Formula	Space group	Case	Method	Remark	Result	experiment
tetragonal spinel CuRh2O4	-	-	r2SCAN	-	atomic volume 10.9 A^3/atom	volume 10.76 Å³/atom (295 K, diffraction)
Lu4O5S	C2/m	-	r2SCAN	-	atomic volume 14.1 A^3/atom	-
LaTiO2N	Pnma	-	PBE	-	E_f -2.65 eV atom⁻¹	-
Li3V2O5	C2/m	-	r2SCAN	-	atomic volume 8.4 A^3/atom	-
Y4Ga3	P4/mmm	-	r2SCAN	-	magnetic moment per atom 0.00 μB per atom	-
Hf5Si3N	P63/mcm	-	r2SCAN	-	volumetric mass density 11.31 g/cm3; decomposition energy (negative if stable) -24 meV/atom; cohesive energy Ec 6.72 eV atom⁻¹; electronic DOS g(EF) 0.30 per eV per atom	-
CsFe(SeO4)2	P-3m1	-	r2SCAN+U	-	volumetric mass density 3.63 g/cm3; decomposition energy (negative if stable) 46 meV/atom	-
Rb5Co2S6	C2/m	-	r2SCAN	-	maximum local magnetic moment 2.64 Bohr magnetons; magnetization 0.00 T; energy of the lowest non-ferromagnetic order relative to the ferromagnetic state -18 meV per magnetic atom	-
copper antimony disulfide (CuSbS2)	Pnma	-	HSEsol	-	E_f -0.34 eV atom⁻¹	formation enthalpy -119 kJ/mol (298 K, EMF)
Fe3VO6	C2	-	r2SCAN+U	-	volumetric mass density 4.79 g/cm3; decomposition energy (negative if stable) 34 meV/atom	-
BaSe2	P63/mmc	-	HSE06+D3	-	calculated energy gap 2.45 eV	-
Ru2TaIn	Fm-3m	-	HSE06	-	calculated energy gap 0.41 eV	-
CuCo2FeS4	C2	-	r2SCANh	-	magnetic moment per atom 0.00 μB per atom	-
Ca3Be2Si2B12	I4/mmm	-	r2SCAN	-	atomic volume 11.5 A^3/atom	-
beta-InGaO3	-	-	r2SCAN	-	magnetic moment per atom 0.00 μB per atom	-
GaRuO4	I41md	double counting: following, kelvin: 600	PBEsol+DMFT at 600 K	-	magnetic-ion character at the poorer band edge in DMFT, set to 0 if gapless or if a wide band determines the gap 53 %	-
NaTh3PSe5	Pmn21	-	r2SCAN+rVV10	-	E_f -1.83 eV atom⁻¹	-
NiCo(TeO3)2	P21	-	r2SCAN+U	-	maximum local magnetic moment 2.60 Bohr magnetons; magnetization 0.08 T; energy of the lowest non-ferromagnetic order relative to the ferromagnetic state -1.7 meV per magnetic atom	-
NbBe4C3	R-3m	-	r2SCAN	-	volumetric mass density 4.32 g/cm3; decomposition energy (negative if stable) 47 meV/atom; cohesive energy Ec 5.89 eV atom⁻¹; electronic DOS g(EF) 0.16 per eV per atom	-
hexagonal elpasolite Cs2NaCrF6	-	-	r2SCAN+U	the magnetic order is undecided	maximum local magnetic moment 2.42 Bohr magnetons; magnetization 0.21 T; energy of the lowest non-ferromagnetic order relative to the ferromagnetic state 0.0 meV per magnetic atom	-
TaFe5Al2	I41md	-	r2SCAN	-	atomic volume 12.8 A^3/atom	-
Cr2Te3	Ia-3	-	r2SCAN	-	volumetric mass density 6.12 g/cm3; decomposition energy (negative if stable) 81 meV/atom; cohesive energy Ec 3.13 eV atom⁻¹; electronic DOS g(EF) 0.21 per eV per atom	Cr2Te3 (P-31c): density 7 g/cm³
Zn2GaAsTe2	Pmn21	-	r2SCAN+rVV10	-	volumetric mass density 5.63 g/cm3; decomposition energy (negative if stable) 31 meV/atom; cohesive energy Ec 2.88 eV atom⁻¹	-
Li2CaI4	I-4	start: r²SCAN	GW (G₀W₀@r2SCAN)	-	calculated energy gap 6.49 eV	-